Simulation summary

When KO2Tl (P63/mmc, hexagonal) is calculated with G₀W₀@r2SCAN, the lowest direct QP gap from one-shot GW starting from r2SCAN is 2.22 eV and the ΔEg (direct minus fundamental, G0W0 from r²SCAN) is 0.00 eV.

When As4GeSnZn2 (I-4, tetragonal) is calculated with r2SCAN meta-GGA, the calculated band gap is 0.48 eV.

We ran time-dependent r2SCAN on As3IrO9 (C2/c, monoclinic) and found that its energy loss at the strongest EEL peak by time-dependent density functional theory is 24.3 eV.

We ran r2SCAN+rVV10 on the (101) surface of Sc5SnTe5 (C2/m) and found that its work function Φ is 4.01 eV.

We ran r2SCAN+D4 on Bi8Se3 (R-3m, rhombohedral) and found that its volume per atom is 32.7 Å³/atom.

We ran anisotropic Eliashberg theory in r2SCAN on C3MgZr4 (R-3m, rhombohedral) and found that its Tc (anisotropic Eliashberg, r2SCAN, any SOC correction included) is 0.0 K.

When Bi3In5O12 (Ia-3d) is calculated with HSE06 hybrid DFT, the calculated band gap is 3.63 eV.

When CCr2Ga MAX phase is calculated with GGA-PBEsol, the bulk modulus B0 is 194 GPa. In experiments on CCr2Ga (P63/mmc), the bulk modulus is 188 GPa (powder, synchrotron XRD in a diamond anvil cell to 50 GPa).

When AlFe3Zr2 (P63/mmc, hexagonal) is calculated with r2SCAN meta-GGA, the net magnetization is 0.00 Bohr magnetons per atom.

We ran HSE06 hybrid DFT on La4O12Ti3 (R-3, rhombohedral) and found that its calculated band gap is 4.56 eV. Experimentally, it has a band gap of 3.95 eV (powder, diffuse reflectance onset).

We ran r2SCAN meta-GGA on YCo2Ga3 (P6/mmm) and found that its volume per atom is 15.5 Å³/atom.

When AgBHg2Se4 (I-42m, tetragonal) is calculated with r2SCAN+rVV10, the net magnetization is 0.00 Bohr magnetons per atom.

When a (100) slab of Ba3O12Ta4 (Im-3m, cubic) is calculated with GGA-PBEsol, the surface energy is 1.12 J/m2.

We ran anisotropic Eliashberg theory in PBEsol on Nd3Rh3Si (C2/m, monoclinic) and found that its superconducting critical temperature Tc (anisotropic Migdal–Eliashberg) is 0.8 K.

We ran r2SCAN+U on BaCuO2 (Cmcm, orthorhombic) and found that its MFP above which phonons contribute half of κL at 300 K from the Boltzmann transport equation with r²SCAN+U is 38.0 nm and its four-phonon contribution to the total scattering rate of heat-carrying phonons at 300 K (BTE, r2SCAN+U) is 5.2 %.

We ran r2SCAN meta-GGA on CoMgZn (P-4m2, tetragonal) and found that its volume per atom is 14.6 Å³/atom.

When KInTe2 (I4/mcm) (temperature: 300, mass of: K, mass: 85.5) is calculated with Boltzmann equation in r2SCAN+rVV10, with K's mass set to 85.5, the Tr(κph)/3 at T = 300 K from the phonon Boltzmann equation at the r2SCAN level, with one atomic species assigned a different mass is 1.35 W/(m K), the phonon thermal conductivity κph in the highest-κ direction at 300 K, from the Boltzmann equation with r2SCAN and a modified mass for one element is 2.23 W/(m K), the smallest principal component of the lattice thermal conductivity tensor at 300 K from the Boltzmann transport equation with r²SCAN and a modified mass for one element is 0.91 W/(m K), the κL,max/κL,min at 300 K (r²SCAN, BTE, mass of one element modified) is 2.45, the r2SCAN BTE isotope-pure κph at T = 300 K, averaged over directions, with one element assigned a different mass is 1.36 W/(m K) and the mean relative phonon linewidth at 300 K (BTE, r2SCAN, one element's mass changed) is 2.15 %.

When GaLaOS2 (Pbcm, orthorhombic) is calculated with r2SCAN with independent particles and HSE06's gap, the Abbe number is 16.4, the difference in optical absorption threshold between polarizations is 0.48 eV, the ion-clamped dielectric constant within the independent-particle approximation (IPA) is 5.90, the theoretical maximum solar cell efficiency for a film 500 nm thick is 2.2 % and the α at λ = 589 nm is 0.00 per μm.

When B2LaNi2 (C2/c, monoclinic) is calculated with phonons alone in r2SCAN, at 300 K, the r2SCAN electron mean free path at 300 K, including any spin-orbit correction is 3.4 nm and the ρph(300 K) from r2SCAN with any SOC correction is 55.62 micro-ohm cm.

We ran Boltzmann equation in r2SCAN on ordered Mg0.8Zn0.2O (C2/m, monoclinic) and found that its wave-like tunneling fraction of the lattice thermal conductivity at 300 K calculated with r2SCAN is 4.68 %, its max/min LTC anisotropy at 300 K (DFT-r2SCAN + BTE) is 1.80, its lattice thermal conductivity along the least conductive direction at 300 K (BTE, r2SCAN) is 11.35 W/(m K), its mean phonon Γ/ω (r2SCAN, 300 K) is 1.4 % and its mean κ_lat at T = 300 K obtained by solving the phonon Boltzmann equation with r2SCAN force constants is 15.92 W/(m K).

When the (10-12) surface of Ti10In3Sb3 (P-62m) is calculated with r2SCAN meta-GGA, the surface energy is 1.44 J/m2.

We ran r2SCAN meta-GGA on Al2MoO6 (P42/mnm, tetragonal) and found that its κL along a at 300 K (BTE, r2SCAN) is 12.04 W/(m K), its lattice thermal cond. κ_latt ∥ b (T = 300 K, r2SCAN, Boltzmann eq.) is 12.04 W/(m K), its c-axis κ_lat at 300 K from first-principles Boltzmann transport (r²SCAN) is 9.79 W/(m K), its phonon mean free path at which the normalized cumulative κL reaches 0.5 (BTE with r2SCAN, T = 300 K) is 31.1 nm, its direction-averaged phonon thermal conductivity of the isotopically pure crystal at 300 K from the Boltzmann transport equation with r2SCAN is 11.50 W/(m K) and its fractional four-phonon contribution to the inverse lifetime of heat-carrying phonons at 300 K from Boltzmann transport theory at the r2SCAN level is 4.5 %.

We ran r2SCAN meta-GGA on BaTa2V2O11 (R-3m) and found that its density ρ is 5.13 g cm⁻³, its ΔE vs. competing phases is -20 meV atom⁻¹ and its E_coh is 6.65 eV atom⁻¹.

When MoN6Zr3 (Cmc21, orthorhombic) is calculated with Boltzmann equation in r2SCAN, the wave-like tunneling fraction of the lattice thermal conductivity at 300 K from the Boltzmann transport equation with r2SCAN is 6.79 %, the max/min LTC anisotropy at 300 K (DFT-r2SCAN + BTE) is 1.56, the lattice thermal conductivity along the least conductive direction at 300 K (BTE, r2SCAN) is 5.02 W/(m K), the mean phonon Γ/ω at 300 K (r2SCAN BTE) is 1.73 %, the mean κ_lat at T = 300 K obtained by solving the phonon Boltzmann equation with r2SCAN force constants is 6.79 W/(m K) and the isotropically averaged lattice contribution to the thermal conductivity for a crystallite size of 20 nm at 300 K (DFT, r2SCAN) is 2.78 W/(m K).

We ran Boltzmann equation in r2SCAN, with Sc's mass set to 164.9 on Ho3O6Sc (R-3, rhombohedral) (temperature: 300, mass of: Sc, mass: 164.9) and found that its relative coherence contribution to the lattice thermal conductivity at 300 K (BTE, r2SCAN, one element's mass changed) is 4.00 %, its r2SCAN BTE 4ph share of heat-carrying phonon scattering at T = 300 K with mass substitution on one element is 3.0 %, its Λ50 at 300 K (phonon BTE, r2SCAN, mass of one element changed) is 118.7 nm, its lattice thermal conductivity along the a axis at 300 K from the Boltzmann transport equation in r2SCAN with the atomic mass of one element changed is 12.62 W/(m K), its b-axis lattice thermal conductivity at 300 K (BTE, r2SCAN) with the atomic mass of one element changed is 12.62 W/(m K) and its κL along c at 300 K (r2SCAN BTE, mass of one atomic species changed) is 11.57 W/(m K).

When a (11-21) slab of Co3GaGe2 (P6/mmm, hexagonal) is calculated with r2SCAN meta-GGA, the work function Φ is 4.70 eV.

We ran BSE on r2SCAN on BiCdClS2 (Pnma, orthorhombic) and found that its S K-edge XLD is 0.40 Mb and its Bethe-Salpeter exciton binding energy Eb of the first S 1s absorption peak is 0.1 eV.

We ran r2SCAN meta-GGA on Ga2LuNi (Cmcm, orthorhombic) and found that its bulk modulus B0 is 112 GPa.

We ran r2SCAN meta-GGA on O4Sc2Sr (Fd-3m, cubic) and found that its net magnetization is 0.00 Bohr magnetons per atom.

When FeSi-type OsSi (temperature: 300, grain: 50, mass of: Os, mass: 101.1) is calculated with Boltzmann equation in r2SCAN, with Os's mass set to 101.1, the mean phonon thermal conductivity κph for 50 nm grains at 300 K from the Boltzmann transport equation with r2SCAN force constants and an altered mass for one atomic species is 9.64 W/(m K).

We ran r2SCAN meta-GGA on Ga3Ge (Fm-3m, cubic) and found that its width of the photon-energy range with indefinite permittivity is 0.00 eV, its chroma √(a*² + b*²) is 0.0, its lightness L* is 97.2, its a* (+ red, − green) is 0.00, its b* component in CIE L*a*b* color space is 0.0 and its lowest plasma energy Ep over electric-field directions is 12.23 eV.

When a (332) slab of GaTa2 (I4/mcm, tetragonal) is calculated with r2SCAN meta-GGA, the work function Φ is 4.40 eV.